According to DFT-r2SCAN, Sc3Cu4Ge4 [Immm] has a plasma energy of 3.1 eV, a root mean square Fermi speed of 0.56 ×10⁶ m/s, a coupling weighted logarithmic mean phonon energy of 16 meV, a coupling weighted root mean square phonon energy of 20 meV, a lambda times mean square phonon energy of 72 meV² and a phonon energy below which half of lambda lies of 19 meV.
At the DFT-r2SCAN level, Pd3In [Pm-3m] shows a plasma energy of 5.4 eV, a root mean square Fermi speed of 0.49 ×10⁶ m/s, a states of both spins at Fermi level of 0.74 per eV per atom, an electron phonon coupling lambda of 0.25, a transport electron phonon coupling of 0.25 and a phonon energy below which half of the transport coupling lies of 13 meV.
At the PBEsol+SOC level, TiTa5Ir2 [P-4m2] shows a plasma energy of 3.7 eV, a root mean square Fermi speed of 0.40 ×10⁶ m/s, a states of both spins at Fermi level of 0.56 per eV per atom, an electron phonon coupling lambda of 0.32, a transport electron phonon coupling of 0.33 and a phonon energy below which half of the transport coupling lies of 16 meV.
At the DFT-r2SCAN level, CrB-type vanadium monoboride shows a plasma energy of 4.2 eV, a root mean square Fermi speed of 0.45 ×10⁶ m/s, a states of both spins at Fermi level of 0.29 per eV per atom, an electron phonon coupling lambda of 0.20, a transport electron phonon coupling of 0.20 and a phonon energy below which half of the transport coupling lies of 40 meV.
According to DFT-r2SCAN, Sc3RuPt2Ga3 [P-62m] has a plasma energy (a) of 3.5 eV and a plasma energy (c) of 2.5 eV.
Experiment gives Zr2Ir (I4/mcm) an electron–phonon coupling constant of 0.83 (tetragonal CuAl2 type, by McMillan's formula, specific heat and Tc). At the PBEsol+SOC level, Zr2Ir [I4/mcm] shows a plasma energy of 3.1 eV, a root mean square Fermi speed of 0.23 ×10⁶ m/s, a states of both spins at Fermi level of 1.34 per eV per atom, an electron phonon coupling lambda of 1.64, a transport electron phonon coupling of 1.64 and a phonon energy below which half of the transport coupling lies of 9.9 meV.
According to DFT-r2SCAN, SrLaPd4In2 [P-6m2] has a plasma energy of 4.9 eV, a root mean square Fermi speed of 0.69 ×10⁶ m/s, a states of both spins at Fermi level of 0.45 per eV per atom, an electron phonon coupling lambda of 0.34, a transport electron phonon coupling of 0.35 and a phonon energy below which half of the transport coupling lies of 8.8 meV.
At the DFT-r2SCAN level, SrAu3Ge [P4/nmm] shows a plasma energy of 5.2 eV, a root mean square Fermi speed of 0.73 ×10⁶ m/s, a states of both spins at Fermi level of 0.43 per eV per atom, an electron phonon coupling lambda of 1.33, a transport electron phonon coupling of 1.39 and a phonon energy below which half of the transport coupling lies of 3.1 meV.
According to DFT-r2SCAN, Ho3Pd4Ge4 [Immm] has a plasma energy (a) of 3.6 eV, a plasma energy (b) of 2.7 eV and a plasma energy (c) of 2.9 eV.
According to DFT-r2SCAN, NdAg2In [Fm-3m] has a plasma energy of 4.5 eV, a root mean square Fermi speed of 0.71 ×10⁶ m/s, a states of both spins at Fermi level of 0.34 per eV per atom, an electron phonon coupling lambda of 0.45, a transport electron phonon coupling of 0.48 and a phonon energy below which half of the transport coupling lies of 5.6 meV.
According to DFT-r2SCAN, Nb3Se4 [P63/m] has a plasma energy (a) of 0.56 eV and a plasma energy (c) of 2.9 eV.
According to DFT-r2SCAN, Ca3Ni7B2 [R-3m] has a plasma energy (a) of 1.8 eV and a plasma energy (c) of 2.9 eV.
According to DFT-r2SCAN, SrZnSi [P63/mmc] has a plasma energy of 1.7 eV, a root mean square Fermi speed of 0.39 ×10⁶ m/s, a coupling weighted logarithmic mean phonon energy of 17 meV, a coupling weighted root mean square phonon energy of 21 meV, a lambda times mean square phonon energy of 76 meV² and a phonon energy below which half of lambda lies of 20 meV.
At the PBEsol+SOC level, Y2AgAu3Al4 [P-4m2] shows a plasma energy of 4.9 eV, a root mean square Fermi speed of 0.61 ×10⁶ m/s, a states of both spins at Fermi level of 0.46 per eV per atom, an electron phonon coupling lambda of 0.41, a transport electron phonon coupling of 0.43 and a phonon energy below which half of the transport coupling lies of 12 meV.
At the DFT-r2SCAN level, Ti3TaAl2C2 [P3m1] shows a plasma energy of 3.3 eV, a root mean square Fermi speed of 0.42 ×10⁶ m/s, a coupling weighted logarithmic mean phonon energy of 31 meV, a coupling weighted root mean square phonon energy of 40 meV, a lambda times mean square phonon energy of 310 meV² and a phonon energy below which half of lambda lies of 31 meV.
According to PBEsol+SOC, Cu3Au-type PtCu3 has a plasma energy of 6.3 eV, a root mean square Fermi speed of 0.58 ×10⁶ m/s, a coupling weighted logarithmic mean phonon energy of 14 meV, a coupling weighted root mean square phonon energy of 18 meV, a lambda times mean square phonon energy of 54 meV² and a phonon energy below which half of lambda lies of 14 meV.